Simulation summary

CsInBr4 (Cmc21) / HSE / theoretical band gap: 3.08 eV
Mg₃VO₄ (#11) / r²SCAN / maximum on-site magnetic moment: 2.12 μ_B / saturation magnetic polarisation Js: 0.00 T / energy of the lowest non-ferromagnetic order relative to the ferromagnetic state: -258 meV per magnetic atom
Ba₂ZrN₂ (#164) / vdW-DF-cx / enthalpy of formation: -1.05 eV/atom
Ba2CoSbO6 (P4mm) / r²SCAN / theoretical minimum vertical gap between the valence and conduction bands: 1.23 eV
YRhIn (#189) / r²SCAN+rVV10 / calculated density: 8.14 g cm⁻³ / decomposition energy (negative if stable): -39 meV/atom / cohesive energy per atom: 5.10 eV/atom / N(EF): 0.59 per eV per atom
LaYPd6 (P4/mmm) / r²SCAN / enthalpy of formation: -0.85 eV/atom
Ta₃WB₃ (#63) / GGA-PBE / magnetization M: 0.00 μ_B/atom
Cs₂Tl₇I₉ (#12) / GGA-PBE / calculated density: 3.45 g cm⁻³ / decomposition energy (negative if stable): 51 meV/atom / cohesive energy per atom: 2.35 eV/atom
Rb₂CoF₆ (#225) / r²SCAN+U / atomic volume: 16.6 Å^3/atom; vs observed: volume 16.82 Å³/atom (diffraction)
NaScI₄ (#63) / r²SCAN+rVV10 / calculated density: 3.84 g cm⁻³ / decomposition energy (negative if stable): 125 meV/atom / cohesive energy per atom: 3.18 eV/atom
rock salt sodium fluoride / GGA-PBE / calculated density: 2.68 g cm⁻³ / decomposition energy (negative if stable): -1417 meV/atom / cohesive energy per atom: 3.83 eV/atom; vs observed: density 2.79 g/cm³ (293 K), cohesive energy 3.96 eV per atom (NaCl type)
W6AlGe (Pm-3) / GGA-PBE / calculated density: 16.01 g cm⁻³ / decomposition energy (negative if stable): 64 meV/atom / cohesive energy per atom: 7.16 eV/atom / N(EF): 0.48 per eV per atom